First-principles data

cubic ZrPt$_3$ | DFT-r2SCAN | theoretical density 17.27 g/cm³ | energy relative to competing phases 14 meV atom⁻¹ | energy of cohesion 6.77 eV/atom | DOS(E$_F$) 0.11 per eV per atom
PdBi (space group P63/mmc) | DFT-r2SCAN | mean atomic volume 22.6 Å³ per atom [measured: volume = 22.04 Å³/atom (diffraction)]
Hf3Si2 (space group P4/mbm), dilute Cd solute | DFT-r2SCAN | solution energy of Cd on the Si site 1.49 eV | E$_{sol}$(Cd_Si) at the solubility limit 1.49 eV | volume change per Cd atom substituting for Si 9.0 Å3 | E$_b$(Cd_Si–vacancy) 0.36 eV
AgRuF$_7$ (space group P2$_1$/c) | r2SCAN+rVV10 | calculated band gap 0.84 eV
Fe7Ni3 (space group P4/mmm), (103) surface | DFT-r2SCAN | surface energy 2.51 J/m^2
NbGe (space group Cmcm) | DFT-r2SCAN | weighted surface energy of the Wulff shape 0.82 J/m^2 | area fraction of the dominant facet family in the Wulff shape 76.6 % | degree of flatness of the equilibrium particle shape 1.05 | elongation of the equilibrium crystal habit 1.28 | Wadell sphericity of the Wulff polyhedron 0.87 | formation energy ΔE$_f$ for a 5 nm crystallite -0.155 eV/atom
epsilon1-Cu3Ge (space group Pmmn), (001) surface | PET-MAD, on structures that it relaxed and DFT didn't (remark: on (001), O next to Cu and Ge, H to Cu) | E$_{ads}$(dissociated H$_2$O, adjacent fragments, MLIP//MLIP) -0.09 eV
NiRhSn$_4$ (space group I422) | DFT-r2SCAN | magnetic moment 0.00 μB per atom
Fe$_3$InSn$_2$ (20$\bar{2}$1) surface (space group P6/mmm) | DFT-r2SCAN | vacuum work function 4.23 eV
Ga$_4$TiO$_8$ (space group C2/m), Na interstitial ($\mathrm{Na_{i}}$) | the study of a defect (r2SCAN, against HSE06's band edges, with one trapped carrier's self-interaction removed) | defect formation enthalpy at mid-gap E$_F$ under the growth conditions most favourable to the defect -1.40 eV | formation energy of the interstitial with the Fermi level at midgap, referenced to the pure element -2.99 eV
GdB$_2$O$_4$F (space group P2$_1$/c) | an estimate of Ce³⁺'s light (r2SCAN+U ΔSCF and a learned potential's force constants, scaled to measurement) | predicted energy of the 5d–4f luminescence of Ce³⁺ 3.37 eV
ordered ThMg$_{1.5}$Cd$_{0.5}$ (10$\bar{1}$3) surface (space group P6$_3$/mmc) | r2SCAN+rVV10 | surface energy 1.21 J/m^2
CS$_2$ (011) surface (space group Cmce) | r2SCAN+rVV10 | surface energy 0.11 J/m^2
Sc$_3$SbTe$_2$ (space group R$\bar{3}$m) | r2SCAN+rVV10 | surface energy of the most stable facet and termination 0.72 J/m^2 | WF of the most easily formed facet in its most stable termination 3.92 eV
CaCuN (space group P4$_2$/mmc) | DFT-r2SCAN | elastic shear modulus 53 GPa | Young modulus 137 GPa
TiNi4Ga3 (space group Im-3m) | DFT-r2SCAN | theoretical density 8.33 g/cm³ | energy relative to competing phases 87 meV atom⁻¹ | energy of cohesion 4.37 eV/atom | DOS(E$_F$) 0.60 per eV per atom